DFT results

Experimentally, GaP (wurtzite, P63mc) has a band gap of 2.13 eV (nanostructure, 4 K). wurtzite GaP (space group P63mc) was studied in HSE06, where its calculated band-gap energy equals 2.2 eV.

Within PBEsol, In2AlP3 (space group P-3m1) is found to have a calculated band-gap energy of 0.0 eV.

B2 RuGa (space group Pm$\bar{3}$m) (+2% biaxial strain in the (110) plane, other dimensions held) was studied in PBEsol, where its calculated band-gap energy equals 0.0 eV.

When InTe (tetragonal TlSe-type, I4/mcm) is measured, the band gap is 0.4 eV (77 K, scanning tunnelling spectroscopy). Within PBE, InTe (space group Fm$\bar{3}$m) is found to have a calculated band-gap energy of 0.0 eV.

As measured, Sr3NSb (Pm-3m) at ambient pressure has a band gap of 1.15 eV (powder, diffuse reflectance). antiperovskite Sr3NSb (space group Pm-3m) (at 3 GPa) was studied in WC (remark: doubtful: the gap is so narrow that the bands may be crossed or inverted), where its calculated band-gap energy equals 0.1 eV.

HfSiC$_{2}$ (space group P$\bar{4}$m2) (+0.75% biaxial strain in the (001) plane) was studied in r2SCAN (remark: doubtful: the gap is so narrow that the bands may be crossed or inverted), where its calculated band-gap energy equals 0.0 eV.

In the lab, Sr2TiO4 (I4/mmm) shows a band gap of 3.33 eV (Ruddlesden-Popper n=1 layered perovskite, tetragonal, powder, UV-Vis diffuse reflectance). Ruddlesden-Popper Sr$_{2}$TiO$_{4}$ (space group I4/mmm) was studied in mBJ, where its calculated band-gap energy equals 3.0 eV.

In experiments on unstrained ZnS (β, F-43m), the band gap is 3.6 eV (0 K). zinc-blende ZnS (space group F-43m) (-1% uniaxial strain along [111]) was studied in PBE, where its calculated band-gap energy equals 2.2 eV.

In experiments on Zr (P63/mmc), the band gap is 0 eV (a metal, no gap). fcc Zr was studied in PBE, where its calculated band-gap energy equals 0.0 eV.

Experiment gives BeSe (F-43m) a band gap of 4.0 eV. zinc-blende BeSe was studied in PBE0@PBE, where its calculated band-gap energy equals 4.1 eV.

Experimentally, SnO2 (rutile, P42/mnm) at ambient pressure has a band gap of 3.7 eV. rutile SnO$_{2}$ (space group P4$_{2}$/mnm) (at 3 GPa) was studied in PBE0@PBE, where its calculated band-gap energy equals 3.6 eV.

As measured, InN (P63mc) at ambient pressure has a band gap of 0.7 eV (approximate). Within HSE06+D3(BJ), wurtzite InN (space group P63mc) (at 10 GPa) is found to have a calculated band-gap energy of 1.0 eV.

As measured, Zn (P63/mmc) at ambient pressure has a band gap of 0 eV (a metal, no gap). hcp Zn (space group P6$_{3}$/mmc) (at 12 GPa) was studied in LDA, where its calculated band-gap energy equals 0.0 eV.

CdHgSe2 (space group R3m) was studied in HSE06, where its calculated band-gap energy equals 0.6 eV.

CdIrSi$_{3}$ (space group I4mm) was studied in PBE, where its calculated band-gap energy equals 0.0 eV.

As measured, MgSe (zincblende, F-43m) has a band gap of 4.0 eV. rock-salt MgSe was studied in PBE+D3, where its calculated band-gap energy equals 1.7 eV.